Calculated properties

Q: What does r2SCAN meta-GGA give for MnP-type CrP ((100)-plane biaxial strain: -4.5%)?
A: The V/N is 11.4 Å^3/atom.
When unstrained CrP (Pnma) is measured, the volume is 12.47 Å³/atom (diffraction).

Task: estimate the RPBE result for HfO6Pb2Sn in P4/mmm.
Answer: V/N 14.7 Å^3/atom

Task: estimate the DFT (PBE) result for BrCu2KP in I4mm (external pressure of 2 GPa).
Answer: V/N 21.1 Å^3/atom

Q: What does DFT (PBEsol) give for C2CuInO6 in R-3 (external pressure of 4.5 GPa)?
A: The V/N is 9.9 Å^3/atom.

Task: estimate the rev-vdW-DF2 result for MnSb2F12 in P-1.
Answer: V/N 13.8 Å^3/atom
Experiment gives MnSb2F12 (P-1) a volume of 14.37 Å³/atom (diffraction).

Task: estimate the MACE-MPA-0 (machine-learned potential) result for ordered CdSn0.5Ge0.5O3 in R3 ((0001)-plane biaxial strain: +1.6%).
Answer: V/N 12.9 Å^3/atom

Task: estimate the DFT (PBE) result for ordered Si0.125Ge0.875 in P3m1.
Answer: V/N 23.4 Å^3/atom

Q: What does PBE+D3(BJ) give for Se in C2/m?
A: The V/N is 22.0 Å^3/atom.
When Se (P21/c) is measured, the volume is 28.47 Å³/atom (173 K, diffraction).

Q: What does DFT (PBEsol) give for HfTiO4 in I-4m2 (+1% uniaxial strain along [001])?
A: The V/N is 12.6 Å^3/atom.

Task: estimate the CHGNet 0.3.0 (machine-learned potential) result for MoRu11 in Pmm2 (+3% [100] uniaxial strain).
Answer: V/N 14.2 Å^3/atom

Task: estimate the DFT (PBEsol) result for KCu2BN2 in I4/mmm.
Answer: V/N 11.7 Å^3/atom

Q: What does PET-OMat-S (machine-learned potential) give for PW in P-6m2?
A: The V/N is 14.6 Å^3/atom.
Experiment gives PW (Pnma) a volume of 14.39 Å³/atom (diffraction).

Q: What does r2SCAN meta-GGA give for diamond cubic Sn?
A: The V/N is 35.4 Å^3/atom.
In the lab, it shows a volume of 34.19 Å³/atom (diffraction).

Task: estimate the DFT-LDA result for SrNbO3 in P4/mbm.
Answer: V/N 12.6 Å^3/atom
As measured, SrNbO3 (Pnma) has a volume of 13.07 Å³/atom (diffraction).

Task: estimate the GFN1-xTB (tight binding) result for Sn4SiGe3 in P3m1.
Answer: V/N 28.1 Å^3/atom

Q: What does SevenNet-l3i5 (machine-learned potential) give for HfO5S in Pnma?
A: The V/N is 16.0 Å^3/atom.

Task: estimate the DFT (PBEsol) result for InCoTeSe in P3m1.
Answer: V/N 22.2 Å^3/atom

Task: estimate the DFT (PBE) result for CuO3Pb2 in Immm.
Answer: V/N 15.6 Å^3/atom

Task: estimate the rSCAN result for cubic perovskite RbMgF3 in Pm-3m.
Answer: V/N 13.3 Å^3/atom

Task: estimate the PET-OMAD-S (machine-learned potential) result for AsCaO6V in Cm ((001)-plane biaxial strain: +0.5%).
Answer: V/N 14.7 Å^3/atom

Task: estimate the PET-OMat-S (machine-learned potential) result for ordered PdGe0.5Si0.5 in P2_1 ((001)-plane biaxial strain: -2.4%).
Answer: V/N 15.9 Å^3/atom

Task: estimate the DFT (PBE) result for N2SiZn in P3m1.
Answer: V/N 10.8 Å^3/atom

Task: estimate the DFT-LDA result for BiO6ScSn2 in P4/mmm.
Answer: V/N 13.7 Å^3/atom

Q: What does PET-OMAD-S (machine-learned potential) give for C2NbSi2Ti3 in Pmm2 ((010)-plane biaxial strain: +0.5%)?
A: The V/N is 13.6 Å^3/atom.

Task: estimate the MACE-MPA-0 (machine-learned potential) result for AlGaO3 in R3c (+1% biaxial strain in the (11-20) plane).
Answer: V/N 9.4 Å^3/atom

Task: estimate the DFT (PBEsol) result for B2 AgLi.
Answer: V/N 15.2 Å^3/atom
Experimentally, it has a volume of 15.90 Å³/atom (diffraction).

Q: What does DFT (PBEsol) give for ordered K0.5Li0.5BiO3 in R32 (external pressure of 6 GPa)?
A: The V/N is 12.9 Å^3/atom.

Q: What does DFT (PBEsol) give for LiMg in P-6m2 ((10-10)-plane biaxial strain: -0.75%)?
A: The V/N is 20.9 Å^3/atom.

Task: estimate the GFN1-xTB (tight binding) result for GeSi7 in P3m1.
Answer: V/N 22.2 Å^3/atom

Q: What does DFT (PBE) give for ordered MgS0.5Se0.5 in P3m1 (external pressure of 1 GPa)?
A: The V/N is 24.4 Å^3/atom.

Task: estimate the CHGNet 0.3.0 (machine-learned potential) result for FeGe2 in Fmmm ((001)-plane biaxial strain: -1%).
Answer: V/N 14.3 Å^3/atom

Q: What does DFT (PBE) give for CNTaZr in P3m1 (-1.2% [1-100] uniaxial strain)?
A: The V/N is 11.9 Å^3/atom.